Task: estimate the DFT (PBE) result for WMoN2 (P3m1, trigonal) (-1.2% biaxial strain in the (0001) plane).
Answer: atomic volume 11.7 Å3/atom

Q: What does SevenNet-l3i5 (machine-learned potential) give for pyrite-type HAlO2 (+2.4% uniaxial strain along [001])?
A: The atomic volume is 7.0 Å3/atom.
Experiment gives unstrained HAlO2 (Pnma) a volume of 7.38 Å³/atom (diffraction).

Task: estimate the Stillinger-Weber (force field) result for Cd6S3SeTe2 (P3m1, trigonal).
Answer: atomic volume 28.1 Å3/atom

Task: estimate the SevenNet-l3i5 (machine-learned potential) result for CoAs (Pnma, orthorhombic) (+1.5% biaxial strain in the (001) plane).
Answer: atomic volume 13.6 Å3/atom
Experimentally, unstrained CoAs (Pnma) has a volume of 13.52 Å³/atom (diffraction).

Q: What does r2SCAN meta-GGA give for Na2La2Si3O10 (I4/mmm, tetragonal) (-1.6% biaxial strain in the (001) plane)?
A: The atomic volume is 10.6 Å3/atom.

Task: estimate the DFT-LDA result for Sr2HfSnO6 (P4/mmm, tetragonal).
Answer: atomic volume 13.3 Å3/atom

Q: What does revTPSS give for Sc2GeHfO7 (Cm, monoclinic) (+1% biaxial strain in the (001) plane)?
A: The atomic volume is 13.9 Å3/atom.

Task: estimate the MACE-MPA-0 (machine-learned potential) result for AlIn3O6 (R3, rhombohedral).
Answer: atomic volume 11.9 Å3/atom

Q: What does SevenNet-0 (machine-learned potential) give for Fe3Co7 (Amm2) (+2% biaxial strain in the (001) plane)?
A: The atomic volume is 11.2 Å3/atom.

Q: What does MACE-MPA-0 (machine-learned potential) give for HgZnTe2 (R3m, rhombohedral)?
A: The atomic volume is 33.3 Å3/atom.

Q: What does DFT-LDA give for Ge2Sb4Se3Te5 (R3m, rhombohedral)?
A: The atomic volume is 28.1 Å3/atom.

Task: estimate the MACE-MPA-0 (machine-learned potential) result for RuCoSi2 (P4/mmm, tetragonal) (at 3 GPa).
Answer: atomic volume 11.5 Å3/atom

Q: What does MACE-MPA-0 (machine-learned potential) give for NbW2 (Fmmm, orthorhombic) (+2.4% biaxial strain in the (001) plane)?
A: The atomic volume is 17.1 Å3/atom.

Q: What does MACE-MPA-0 (machine-learned potential) give for GaBP2 (P-4m2, tetragonal) (at 1.5 GPa)?
A: The atomic volume is 15.3 Å3/atom.

Q: What does PET-MAD-S 1.6 (machine-learned potential) give for AlPO4 (I-4) (+1% biaxial strain in the (001) plane)?
A: The atomic volume is 15.7 Å3/atom.
Experiment gives unstrained AlPO4 (I-4) a volume of 12.94 Å³/atom (diffraction).

Q: What does r2SCAN meta-GGA give for Rb3NbO8 (I-42m, tetragonal) (-1.5% biaxial strain in the (100) plane)?
A: The atomic volume is 16.4 Å3/atom.

Task: estimate the PET-OMAD-S (machine-learned potential) result for WMo2N3 (P-3m1) (+2% biaxial strain in the (0001) plane).
Answer: atomic volume 10.1 Å3/atom

Q: What does r2SCAN meta-GGA give for Ag6AsPS6 (R3) (-1.2% uniaxial strain along [0001])?
A: The atomic volume is 21.3 Å3/atom.

Task: estimate the PBE+D2 result for MgCdTe2 (P-4m2, tetragonal).
Answer: atomic volume 34.0 Å3/atom

Q: What does DFT (PBEsol) give for hexagonal K3Sb (+1% biaxial strain in the (0001) plane)?
A: The atomic volume is 42.7 Å3/atom.
When unstrained K3Sb (P63/mmc) is measured, the volume is 42.02 Å³/atom (diffraction).

Q: What does DFT (PBEsol) give for ZnSc2Se4 spinel?
A: The atomic volume is 23.2 Å3/atom.

Q: What does GFN1-xTB (tight binding) give for Pb4SSeTe2 (R3m, rhombohedral) (+1% biaxial strain in the (0001) plane)?
A: The atomic volume is 27.3 Å3/atom.

Task: estimate the rigid-ion Morse (force field) result for GeSi2O6 (C2, monoclinic) (+2.4% biaxial strain in the (001) plane).
Answer: atomic volume 14.4 Å3/atom

Q: What does SevenNet-l3i5 (machine-learned potential) give for Mg3Zn5O8 (P3m1) (P3m1 order with 25% unlike pairs)?
A: The atomic volume is 12.3 Å3/atom.

Q: What does DFT (PBE) give for WVO4 (I-4m2, tetragonal) (started as Imm2)?
A: The atomic volume is 12.2 Å3/atom.

Task: estimate the SCAN result for B1 LiCl.
Answer: atomic volume 16.7 Å3/atom
Measurements on it find a volume of 17.00 Å³/atom (diffraction).

Q: What does DFT (PBEsol) give for BaAl2 (Fd-3m, cubic)?
A: The atomic volume is 24.6 Å3/atom.

Q: What does PET-OMat-S (machine-learned potential) give for PbSnSeTe (P3m1, trigonal)?
A: The atomic volume is 41.7 Å3/atom.

Q: What does DFT (PBEsol) give for Zr5C2O3 (R-3m, rhombohedral)?
A: The atomic volume is 12.2 Å3/atom.

Q: What does DFT (PBEsol) give for La2CuTiO6 (P4/mmm) (at 6 GPa)?
A: The atomic volume is 11.5 Å3/atom.

Q: What does PET-OMAD-S (machine-learned potential) give for Ag5InSn2 (Pmm2) (+2.4% biaxial strain in the (010) plane)?
A: The atomic volume is 19.5 Å3/atom.

Q: What does PET-OMat-S (machine-learned potential) give for chalcopyrite ZnSnAs2 (I-42d) (at 3 GPa)?
A: The atomic volume is 25.0 Å3/atom.
As measured, ZnSnAs2 (I-42d) at ambient pressure has a volume of 25.04 Å³/atom (diffraction).